Calculated properties

Compound; Symmetry; System; expt.; Theory; Remark; Result
B2 RhMn; -; constrained to the RhGa lattice; -; r²SCAN+SOC; -; calculated energy band gap 0.00 eV
IrIn6; P4/mmm; biaxial ε∥ = -1.5%, (110) plane; -; DFT-LDA; -; N(E) within ~0.2 eV of EF 0.458 states/eV per atom
Ag2Cd2I3Cl3; Cm; -; -; DFT-LDA; -; V/N 28.0 Å^3/atom
delafossite AgAlO2; R-3m; at 12 GPa; AgAlO2 (R-3m) at ambient pressure: optical gap 3.6 eV (powder, diffuse reflectance); LC-ωPBE; -; calculated energy band gap 8.55 eV
Hg3ZnSTe3; R3m; biaxial ε∥ = +2.4%, (11-20) plane; -; HSE06 hybrid DFT; -; calculated energy band gap 0.38 eV
HfCo2Au; P4/mmm; -; -; BLYP; -; formation energy from the elements -0.24 eV per atom
NaClF2; C2/m; -; -; DFT (PBEsol); -; static relative permittivity 7.3
ZrMo3S5Te3; P3m1; -; -; rVV10; -; formation energy from the elements -0.72 eV per atom
YInO3; Pnma; biaxial ε∥ = -1.6%, (010) plane; unstrained YInO3 (P63cm): volume 13.86 Å³/atom (diffraction); PET-OMat-S+D3(BJ) (machine-learned potential); -; V/N 13.0 Å^3/atom
CdEr3N; Pm-3m; -; -; LDA (VWN); -; magnetic moment 1.43 μB per atom
Nb2C; P42/mnm; -; -; PBEsol+DMFT; -; "largest local d moment surviving at long times in the paramagnet 0.081 μB; maximum equal-time d-shell moment 1.698 μB; ratio of the quasiparticle effective mass to the band mass 1.093"
ZrO2; P42/nmc; -; volume 11.16 Å³/atom (diffraction); DFT (PBEsol); -; V/N 11.1 Å^3/atom
Li5PS; P4/mmm; -; -; r2SCAN meta-GGA; -; harmonic mean of the directional hole effective masses 0.455 m_e
InMnVH6; P312; -; -; DFT (PBEsol); doubtful; c-axis lattice parameter 5.922 angstrom
Cr3Si; Fm-3m; +0.8% uniaxial deformation along [001]; -; r²SCAN-L; doubtful; magnetic moment 0.50 μB per atom
cubic perovskite CsMgCl3; Pm-3m; under 1 GPa; CsMgCl3 (P63/mmc) at ambient pressure: band gap 8.5 eV; HSE06 hybrid DFT; -; calculated energy band gap 5.62 eV
Pd2Ni2GeSi; P4mm; -; -; DFT (PBEsol); -; formation energy from the elements -0.62 eV per atom
TmBi2O4Br; P4/mmm; -1.5% biaxial strain in the (001) plane; -; r2SCAN meta-GGA; -; "N(E) within ~0.2 eV of EF 0.643 states/eV per atom; spin polarization P close to the Fermi level -100 %; largest atomic spin magnetic moment 1.918 μB; energy relative to the unstrained structure 5.922 meV/atom; average of the two in-plane principal stresses (tension taken as positive) -3.791 GPa"
Mg5NbO6; C2/m; -; -; r2SCAN meta-GGA; without LO-TO splitting; highest optical phonon frequency at Γ 598 1/cm
MgZn2S2Se; I-4m2; +2.25% shear deformation between [110] and [001]; -; DFT (PBEsol); -; "frequency of the lowest Γ-point optical mode (negative values denote imaginary frequencies) 69.80 1/cm; average lattice thermal conductivity at 300 K 11.98 W m⁻¹ K⁻¹; κL perpendicular to c at 300 K 13.34 W m⁻¹ K⁻¹; average κL at 300 K (isotopically pure) 12.36 W m⁻¹ K⁻¹"
Zr8Co2NiPd; P422; -; -; DFT-LDA; -; V/N 17.6 Å^3/atom
CoCuPd8; Cmmm; under 6 GPa; -; vdW-DF; -; calculated energy band gap 0.00 eV
Tl2ZnF4; I4/mmm; -; -; r2SCAN meta-GGA; -; me* 0.46 m_e
Na3AuC4N4; R3c; -; -; evGW@r²SCAN; -; calculated minimum direct energy gap 7.901 eV
Ba2SrWO6; C2/m; -; -; AM05; doubtful: it includes the strain energy of another functional's geometry; mixing energy relative to Ba3WO6 and Sr3WO6 in the C2/m structure -53.43 meV/atom
NiWP2; P63/mmc; -; -; DFT-LDA; -; formation energy from the elements -0.59 eV per atom
SiAs; I4mm; constrained to the GeAs lattice; -; DFT-LDA; -; "product of resistivity and electron mean free path in the ab plane 8.306 10⁻¹⁶ Ω m²; ρ × λ parallel to the c axis 55.90 10⁻¹⁶ Ω m²"
Y3Au2Ge; P4/mmm; -; -; PET-MAD-S 1.6 (machine-learned potential); without LO-TO splitting; highest optical phonon frequency at Γ 174 1/cm
Mg2GeSe4; Fd-3m; under 1.5 GPa; Mg2GeSe4 (orthorhombic, Pnma) at ambient pressure: band gap 2.02 eV (single crystal); HSE06 hybrid DFT; -; calculated energy band gap 0.24 eV
PbZn3S4; P-43m; -; -; HSE06 hybrid DFT; doubtful: it includes the strain energy of another functional's geometry; formation energy from the elements -0.67 eV per atom
SiBiSe3; R-3; -; -; BEEF-vdW; -; B0 18 GPa
Cu3AlS4; I-42m; +1.5% uniaxial deformation along [001]; -; PET-MAD-S 1.6 (machine-learned potential); -; frequency of the lowest Γ-point optical mode (negative values denote imaginary frequencies) 94.13 1/cm